Calculated properties

BeZn4Se5 (I-4m2) by DFT-PBEsol (remark: without LO-TO splitting) → highest-frequency Γ mode without LO–TO splitting 504 cm-1
CsKS (F-43m) by DFT-PBEsol (remark: without LO-TO splitting) → highest-frequency Γ mode without LO–TO splitting 146 cm-1
NiPt2Ru3 (P4/mmm), (100) biaxial strain, ε∥ = +1.5%, ε⊥ = 0 by DFT-r2SCAN (remark: without LO-TO splitting) → highest-frequency Γ mode without LO–TO splitting 228 cm-1
Al3BNP3 (Cm), at 4 GPa by DFT-r2SCAN (remark: without LO-TO splitting) → highest-frequency Γ mode without LO–TO splitting 713 cm-1
As3In4N (P3m1), in the In4NP3 lattice by DFT-PBEsol (remark: without LO-TO splitting) → highest-frequency Γ mode without LO–TO splitting 522 cm-1
I3In2Na (Immm), (010) biaxial strain, ε∥ = -4.5%, ε⊥ = 0 by DFT-PBEsol (remark: without LO-TO splitting) → highest-frequency Γ mode without LO–TO splitting 177 cm-1
HfPd5 (Cmmm) by DFT-PBEsol (remark: without LO-TO splitting) → highest-frequency Γ mode without LO–TO splitting 207 cm-1
full-Heusler Co2FeGa, -1.5% [111] uniaxial strain by CHGNet 0.3.0 (machine-learned potential) (remark: without LO-TO splitting) → highest-frequency Γ mode without LO–TO splitting 174 cm-1
CuAl3P2Se2 (P-4m2) by DFT (LDA) (remark: without LO-TO splitting) → highest-frequency Γ mode without LO–TO splitting 452 cm-1
Al2B2GaN5 (Imm2) by DFT-HSE06 (remark: without LO-TO splitting) → highest-frequency Γ mode without LO–TO splitting 1019 cm-1
Fe3Ge (Fm-3m) by DFT-HSE06 (remark: doubtful: the run may have ended in a false, metastable or unconverged electronic or spin state; without LO-TO splitting) → highest-frequency Γ mode without LO–TO splitting 300 cm-1
NbNiCo4 (F-43m) by MACE-MPA-0 (machine-learned potential) (remark: without LO-TO splitting) → highest-frequency Γ mode without LO–TO splitting 346 cm-1
ordered Sc0.5In0.5N (R3m) by DFT-PBEsol (remark: without LO-TO splitting) → highest-frequency Γ mode without LO–TO splitting 587 cm-1
CaHfN2 (P4/nmm) by DFT-PBEsol (remark: without LO-TO splitting) → highest-frequency Γ mode without LO–TO splitting 752 cm-1
Na2LiRhH6 (P-3m1), -1.6% biaxial strain in the (0001) plane by AM05 (remark: without LO-TO splitting) → highest-frequency Γ mode without LO–TO splitting 1902 cm-1
Cd5MgSe4Te2 (P3m1) by DFT-r2SCAN (remark: without LO-TO splitting) → highest-frequency Γ mode without LO–TO splitting 291 cm-1
Ag4Au3CuSb4 (I-42m) by DFT-PBEsol (remark: without LO-TO splitting) → highest-frequency Γ mode without LO–TO splitting 160 cm-1
GaIrLiNb (F-43m) by DFT-PBEsol (remark: without LO-TO splitting) → highest-frequency Γ mode without LO–TO splitting 430 cm-1
MnV3Zr2 (R-3m) by PET-OMat-S (machine-learned potential) (remark: without LO-TO splitting) → highest-frequency Γ mode without LO–TO splitting 314 cm-1
CaCl6RbSb (P312) by PET-OMAD-S+D3(BJ) (machine-learned potential) (remark: doubtful: it relaxed to a cell whose proportions differ from the given one's by over 8%; without LO-TO splitting) → highest-frequency Γ mode without LO–TO splitting 260 cm-1
Cu4PdYb (F-43m) by DFT-r2SCAN (remark: without LO-TO splitting) → highest-frequency Γ mode without LO–TO splitting 299 cm-1
Cu2Pt (P-3m1) by DFT-PBEsol (remark: without LO-TO splitting) → highest-frequency Γ mode without LO–TO splitting 251 cm-1
Au5Cd (P-62m) by DFT-PBEsol (remark: without LO-TO splitting) → highest-frequency Γ mode without LO–TO splitting 151 cm-1
BaCaZn (I4mm) by DFT-PBEsol (remark: without LO-TO splitting) → highest-frequency Γ mode without LO–TO splitting 145 cm-1
Cu8Ir (I4/mmm) by DFT-PBEsol (remark: without LO-TO splitting) → highest-frequency Γ mode without LO–TO splitting 246 cm-1
Al5As3N2 (R3m) by DFT-r2SCAN (remark: without LO-TO splitting) → highest-frequency Γ mode without LO–TO splitting 699 cm-1
GeNbTi (I4/mmm), in the TiVGe lattice by DFT-r2SCAN (remark: without LO-TO splitting) → highest-frequency Γ mode without LO–TO splitting 363 cm-1
ordered Mg0.25Hg0.5Zn0.25Se (R3m), +0.8% [0001] uniaxial strain by DFT-PBEsol (remark: without LO-TO splitting) → highest-frequency Γ mode without LO–TO splitting 288 cm-1
c-boron monoarsenide, +3% [001] uniaxial strain by PET-MAD-S 1.6 (machine-learned potential) (remark: without LO-TO splitting) → highest-frequency Γ mode without LO–TO splitting 664 cm-1; vs measured: unstrained BAs (zinc blende, F-43m): highest zone-centre phonon = 698 cm⁻¹ (single crystal, 294 K, Raman spectroscopy)
FeGaRhZr (F-43m) by DFT-HSE06 (remark: without LO-TO splitting) → highest-frequency Γ mode without LO–TO splitting 252 cm-1
NTiW (P2/m) by PET-OMAD-S (machine-learned potential) (remark: without LO-TO splitting) → highest-frequency Γ mode without LO–TO splitting 655 cm-1
CaSbSn2 (P4/mmm), (001) biaxial strain, ε∥ = -4.5%, ε⊥ = 0 by DFT (LDA) (remark: without LO-TO splitting) → highest-frequency Γ mode without LO–TO splitting 224 cm-1